Computed values

Compound  Symmetry  System  Functional  Remark  Result  experiment
cubic Fe3Ni20B6  Fm-3m  point defect O_i^×, 29-atom cell, chemical potentials of the pure elements  LDA  doubtful: it includes the strain energy of another functional's geometry  formation energy E_f 1.43 eV  -
monoclinic BiGaO3(001) surface  P21/c  3.8 Å slab  mBEEF  -  conduction band minimum below the vacuum level 2.54 eV  -
LaNi2Zn5  Immm  -  PBEsol  without LO-TO splitting  ω_max(Γ) 257 cm-1  -
Sr5As3  P63/mcm  Ge substituting for As, 1 in 12  r²SCAN  -  lattice constant a 9.045 angstrom; cell length c 7.272 angstrom; average nearest-neighbor distance at the 7-coordinate dopant site 3.251 angstrom; relative change in volume per atom 0.485 %  -
MnFe2ZnN  P4/mmm  -  PET-OMat-S (machine-learned potential)  -  incompressibility 97 GPa  -
α-Cu2As2O7  -  point defect V_O^× (site 3 of 4), 44-atom cell, chemical potentials of the pure elements  PBEsol  not the ground state; doubtful  formation energy E_f 1.44 eV  -
monoclinic ordered In0.5Al0.5P  Cm  point defect P_In^× (site 1 of 3), 36-atom cell, chemical potentials of the pure elements  PET-MAD-S 1.6 (machine-learned potential)  -  formation energy E_f 2.20 eV  -
HfPtSe2Te2  -  neutral Hf vacancy in a sheet, 36-atom cell  HSE06  -  calculated largest energy gap near the Fermi level 0.523 eV; calculated E_LUMO − E_HOMO 0.000 eV  -
RbBr  R3m  -  PBEsol  -  G_Hill 6.38 GPa; VRH Young's modulus 16.57 GPa; elastic stiffness c11 19.37 GPa; elastic stiffness c12 9.87 GPa; elastic stiffness c13 9.65 GPa; elastic stiffness c33 26.89 GPa  RbBr (Fm-3m): shear modulus 6.46 GPa, Young's modulus 17 GPa (polycrystal, 298 K)
hexagonal GdCuCd(10-10) surface  P-62m  19.2 Å slab  r²SCAN  -  DOS within ~0.2 eV of EF 0.743 states/eV per atom; spin polarization P close to the Fermi level 27.53 %; maximum spin magnetic moment on a single atom 7.436 Bohr magnetons  -
Cs3MnO3  P1  -  M06-SX  -  calculated largest energy gap near the Fermi level 3.224 eV; calculated E_LUMO − E_HOMO 3.224 eV; maximum spin magnetic moment on a single atom 3.686 Bohr magnetons  -
cubic MgPtAgGa(110) surface  F-43m  8.9 Å slab  HSE06  -  calculated bandgap energy 0.00 eV  -
monoclinic In2Ga3Al3N8  Cm  point defect V_N^× (site 4 of 8), supercell of 32 atoms  r²SCAN  doubtful: the moment doesn't fit the electron count, so bands are partly filled on this k-mesh  net spin magnetisation per cell 0.625 Bohr magnetons; maximum spin magnetic moment on a single atom 0.041 Bohr magnetons  -
hexagonal SrCu2Sn  P63/mmc  -  PBEsol  -  DOS within ~0.2 eV of EF 0.371 states/eV per atom; G_Hill 27.98 GPa; VRH Young's modulus 71.81 GPa; elastic stiffness c11 139.5 GPa; elastic stiffness c12 62.18 GPa; elastic stiffness c13 14.90 GPa  -
rhombohedral Na2SrPbCl6  R3  -  vdW-DF2  -  calculated largest energy gap near the Fermi level 4.223 eV; calculated E_LUMO − E_HOMO 4.223 eV  -
CuAu-ordered Ga2AsSb  P-4m2  neutral As-on-Ga antisite, 32-atom cell, from the pure elements  PBEsol  -  formation energy E_f 1.49 eV  -